PBE run on AgNS₃ (R3c) (remark: doubtful) finished: DOS near EF (about ±0.2 eV) = 0.391 states/eV per atom
HSEsol run on Ge₇Si (Pmm2), +1.5% shear, axes [100] and [010] finished: calculated band gap Eg = 0.59 eV
PBEsol run on As₃Ga₃In₂P₂ (Cm), (010) biaxial strain, ε = +0.5% finished: lattice parameter a = 13.50 angstrom, length of lattice vector b = 4.045 angstrom, unit-cell parameter c = 10.00 angstrom, mass per unit volume = 5.061 g/cm³, nearest-neighbor distance averaged over all atoms = 2.440 angstrom, shortest In–neighbor distance in the first coordination shell = 2.537 angstrom
PBEsol run on cubic perovskite H₃KMg, (001) biaxial strain, ε = +1.5% finished: mass per unit volume = 1.725 g/cm³, nearest-neighbor distance averaged over all atoms = 2.157 angstrom, shortest H–neighbor distance in the first coordination shell = 1.970 angstrom, longest H bond length in the first coordination shell = 2.014 angstrom, (001) out-of-plane strain = -0.751 %
PBE run on O₆Sn₂TiZr (Pmm2) finished: atomic volume = 14.5 Å³/atom
PBE+D3(BJ) run on Br₂InP₂V (P-6m2) finished: atomic volume = 22.8 Å³/atom
WC run on Hf2SnS5Se, sheet finished: conduction-band effective mass = 0.44 m0
PBE run on LaO₆STi (P312) finished: DOS near EF (about ±0.2 eV) = 0.439 states/eV per atom
PBEsol run on PdPtS₂Se₂, 2D sheet, uniaxially strained by +0.75% along a shortest lattice vector (remark: without LO-TO splitting) finished: highest Γ-point phonon frequency = 422 cm^-1
LDA run on Cu₃Pt (R-3m) finished: calculated band gap Eg = 0.00 eV; vs measured: Cu3Pt (disordered fcc (A1), Fm-3m): band gap 0 eV (metallic, no gap)
PET-OMat-S (machine-learned potential) run on K3Fe2Cl7 (I4/mmm) finished: Voigt–Reuss–Hill shear modulus = 10.42 GPa, VRH Young's modulus = 26.98 GPa, elastic stiffness c11 = 34.72 GPa, elastic stiffness c12 = 12.17 GPa, elastic stiffness c13 = 16.32 GPa, elastic stiffness c33 = 38.41 GPa
PBEsol run on In₂PSb (P-4m2), +3.6% shear, axes [100] and [001] finished: nearest-neighbor distance averaged over all atoms = 2.635 angstrom, shortest P–neighbor distance in the first coordination shell = 2.590 angstrom, longest P bond length in the first coordination shell = 2.607 angstrom
rVV10 run on GeP₂Si (P3m1) finished: conduction-band effective mass = 0.36 m0
PBEsol run on Pb5Se4Te (I-4m2) (remark: doubtful) finished: conduction-band effective mass = 0.56 m0
PBEsol run on Ag₂SnTe₄Zn (I-42m) finished: atomic volume = 31.0 Å³/atom
PBEsol run on AgS (F-43m) finished: mass per unit volume = 5.343 g/cm³, nearest-neighbor distance averaged over all atoms = 2.417 angstrom, lattice parameter a = 5.582 angstrom, average S-site bond length (4 nearest neighbors) = 2.417 angstrom
MS2 run on MoO₆W (Pmm2), uniaxially strained by +1.5% along [001] (remark: doubtful) finished: conduction-band effective mass = 0.24 m0
LDA run on La₂O₆PbTi (R-3) finished: direction-averaged hole mass mh (harmonic mean) = 0.841 m0
r2SCAN+D3(BJ) run on HfTi4S3Se7 (P3m1), +1.2% biaxial strain in the (0001) plane finished: atomic volume = 22.0 Å³/atom
r2SCAN run on GaSb-I, at p = 2 GPa finished: enthalpy relative to the R-3m phase = -494.1 meV per atom
PBE+D3 run on wurtzite InP finished: atomic volume = 25.8 Å³/atom; vs measured: InP (F-43m): volume 25.41 Å³/atom (diffraction)
PBE run on Al₄AsP₃ (P-43m), lattice fixed to that of Ga₄AsP₃ finished: calculated Eg^dir = 1.312 eV
r2SCAN run on Cs2CdPbBr6 (P4/mmm), +3% biaxial strain in the (100) plane, other dimensions held finished: E(ε) − E(0) = 10.96 meV per atom, average in-plane stress (σxx + σyy)/2 (tensile > 0) = 1.493 GPa
r2SCAN run on Co₂GeV (Fm-3m), at p = 12 GPa finished: net magnetization = 0.75 Bohr magnetons per atom